Calculations on Zr2TiS6 (#12) with r2SCAN+rVV10 yield a calculated band gap Eg of 0.72 eV.
With HSE06, we obtain for caledonite (Pb5Cu2(CO3)(SO4)3(OH)6) a calculated band gap Eg of 4.35 eV.
Measurements on Sr2CaMoO6 (P21/c) find an optical gap of 2.7 eV (at room temperature, from the onset of optical absorption). With HSE06, we obtain for Sr2CaMoO6 (Fm-3m) a calculated band gap Eg of 3.42 eV.
With r2SCAN, we obtain for Cs2TlF6 (Fm-3m) a calculated band gap Eg of 0.00 eV.
With HSE06, we obtain for Ca3Pd7P2 (#65) a calculated band gap Eg of 0.00 eV.
With HSE06, we obtain for LiPbRu2O8 (#12) a calculated band gap Eg of 0.00 eV.
Calculations on BaSn(AsO4)2 (P-3) with HSE06 yield a calculated band gap Eg of 4.79 eV.
Calculations on Tl3BiSc2S6 (C2/m) with HSE06 yield a calculated band gap Eg of 1.25 eV.
With r2SCAN, we obtain for Ca5Pt (Pnma) a calculated band gap Eg of 0.00 eV.
Calculations on Y5Bi4P (#87) with HSE06 yield a calculated band gap Eg of 0.00 eV.
Calculations on CaNi(CO3)2 (#148) with GW (G0W0@r2SCAN) yield a calculated band gap Eg of 5.85 eV.
Calculations on Rb2Mn3O4 (#15) with HSE06 yield a calculated band gap Eg of 2.24 eV.
With HSE06, we obtain for C4H6Mn2O6 (P21/c) a calculated band gap Eg of 4.64 eV.
Calculations on C6H8AuCl5N4 (#15) with r2SCAN+rVV10 yield a calculated band gap Eg of 1.99 eV.
Calculations on La2MgRh3Sb4 (#115) with r2SCAN yield a calculated band gap Eg of 0.00 eV.
Calculations on Rb4TlLa3O8 (#166) with r2SCAN yield a calculated band gap Eg of 1.66 eV.
Calculations on SrCuGaF6 (#5) with r2SCAN yield a calculated band gap Eg of 1.23 eV.
With r2SCAN, we obtain for Ti2AlSn3 (#38) a calculated band gap Eg of 0.00 eV.
With HSE06, we obtain for TlAgPuS3 (#63) a calculated band gap Eg of 0.86 eV.
With HSE06, we obtain for Sr3ZnRu2O9 (P-3m1) a calculated band gap Eg of 2.63 eV.
Calculations on Rb2MgGeBr6 (#225) with HSE06 yield a calculated band gap Eg of 3.12 eV.
Calculations on Pd14AuZn (Amm2) with r2SCAN yield a calculated band gap Eg of 0.00 eV.
With r2SCAN, we obtain for Sc4CoIr (#15) a calculated band gap Eg of 0.00 eV.
With HSE06, we obtain for KSrPrBr6 (#163) (remark: 4f levels left out) a calculated band gap Eg of 5.35 eV.